Sc5Ag4In in P4/mmm / PBEsol / atomic volume: 19.8 Å³/atom
P (elemental phosphorus) in Pm-3m / MN12-SX / calculated E_gap: 0.00 eV [experiment: P (orthorhombic black phosphorus (A17), Cmce): band gap = 0.35 eV]
CS2 in P42/mnm, at 4 GPa / HSE06+D3 / atomic volume: 20.9 Å³/atom
CuZrP2 in P4/nmm, external pressure of 6 GPa / r²SCAN / average DOS within approximately ±0.2 eV of the Fermi level: 0.304 states/eV per atom
AlGaMgO4 in R3m / PBEsol / calculated smallest direct gap: 2.928 eV
NaScTe2 in R-3m, on the lattice of NaLuTe2 / MACE-MPA-0 (machine-learned potential) / second-order elastic constant C44: 12.19 GPa / Poisson's ratio from the Hill-averaged bulk and shear moduli: 0.220 / polycrystalline longitudinal sound velocity: 3.232 km/s / shear sound speed (polycrystalline): 1.937 km/s / θ_D from the mean sound velocity: 202.8 K
Mn3WO6 in R-3 / GW (G₀W₀@r2SCAN) (remark: not the ground state) / median energy of optical excitations: 7.000 eV
CrCu7 in Fm-3m / PBEsol / min. optical phonon freq. at Γ (imag. as negative): 112.3 cm^-1
NbIr in Pmma / PBEsol / E_f: -0.53 eV per atom
Ga2TeSe in P63mc / TASK / effective mass of electrons: 0.34 m_e
La4Ti3O12 in R-3, +1.6% biaxial strain parallel to (0001), zero out-of-plane strain / GW (G₀W₀@HSE06) / calculated E_gap: 4.89 eV [experiment: unstrained La4Ti3O12 (R-3): band gap = 3.95 eV (powder, diffuse reflectance onset)]
Sr2Cd3GaSn4 in P-4m2 / PBEsol (remark: doubtful) / average DOS within approximately ±0.2 eV of the Fermi level: 0.270 states/eV per atom
BaBi2Sc2O7 in R32 / PBEsol / atomic volume: 20.0 Å³/atom
ZnHg4SeTe4 in Imm2 / HSE06 / calculated E_gap: 0.18 eV
CsRbK2Pt2Te4 in C2, (010)-plane biaxial strain: +0.5% / DD-r2SCANH+SOC / calculated E_gap: 1.93 eV
CsLaS2 in R-3m, (11-20)-plane biaxial strain: +0.8% / PBEsol / calculated smallest direct gap: 2.510 eV
cuprite (dicopper oxide), shear strain of +2.25% between the [110] and [001] directions / PBEsol / effective mass of electrons: 0.97 m_e [experiment: unstrained Cu2O (Pn-3m): electron mass = 0.99 m_e]
Bi4SnTe4 in C2/m / GFN1-xTB (tight binding) (remark: doubtful: it relaxed to a cell whose proportions differ from the given one's by over 8%) / atomic volume: 30.1 Å³/atom
Ag2Cu5 in R-3m / r²SCAN / average DOS within approximately ±0.2 eV of the Fermi level: 0.277 states/eV per atom / relative energy vs. the I4/mmm polymorph: 45.80 meV atom⁻¹
AuGeSb in F-43m / optB88-vdW / second-order elastic constant C44: 7.43 GPa / Poisson's ratio from the Hill-averaged bulk and shear moduli: 0.424 / polycrystalline longitudinal sound velocity: 3.094 km/s / shear sound speed (polycrystalline): 1.125 km/s / θ_D from the mean sound velocity: 130.3 K
La4Au3Zn in Pmm2 / r²SCAN / min. optical phonon freq. at Γ (imag. as negative): 17.19 cm^-1
ZrRhGa in Pnma / HSE06 / atomic volume: 16.9 Å³/atom
cubic cesium lead trichloride / HSE06+D3(BJ) / calculated E_gap: 2.80 eV
chalcopyrite-type CuPN2, (001)-plane biaxial strain: +2.4% / r²SCAN / median energy of optical excitations: 8.324 eV / strain energy E_s: 8.718 meV atom⁻¹ / average in-plane normal stress (+ tensile, − compressive): 6.203 GPa
Hg3STe2 in P1 / PBEsol / atomic volume: 27.9 Å³/atom
BaGdFe4O7 in I-4 / TASK / average DOS within approximately ±0.4 eV of the Fermi level: 0.357 states/eV per atom / spin polarisation of the electronic states near the Fermi level: -100 % / largest local magnetic moment (spin contribution): 6.759 Bohr magnetons
GeSbTe3 in R3m / rev-vdW-DF2 / calculated E_gap: 0.00 eV
antiperovskite tetracobalt nitride / r²SCAN / E_f: 0.04 eV per atom
Zr3TiPt4Pd8 in I4/mmm / r²SCAN / average DOS within approximately ±0.4 eV of the Fermi level: 0.505 states/eV per atom
BaAgGa6 in P4/mmm / PET-OMat-S (machine-learned potential) / Hill-averaged shear modulus G_H: 19.99 GPa / Young's modulus (Voigt–Reuss–Hill average): 52.64 GPa / second-order elastic constant C11: 73.07 GPa / second-order elastic constant C12: 32.34 GPa / second-order elastic constant C13: 33.17 GPa / second-order elastic constant C33: 88.80 GPa
FeGeOS in P4/nmm / r2SCAN+rVV10 / theoretical density: 3.865 g/cm³ / average nearest-neighbor distance: 2.204 Å / lattice parameter along the a axis: 3.427 Å / c: 12.91 Å / average first-shell bond length around the Fe site: 2.379 Å
Ba6MoWO12 in R-3, (10-10)-plane biaxial strain: -2% / r²SCAN (remark: doubtful: two programs disagree under PBEsol) / strain energy E_s: 5.849 meV atom⁻¹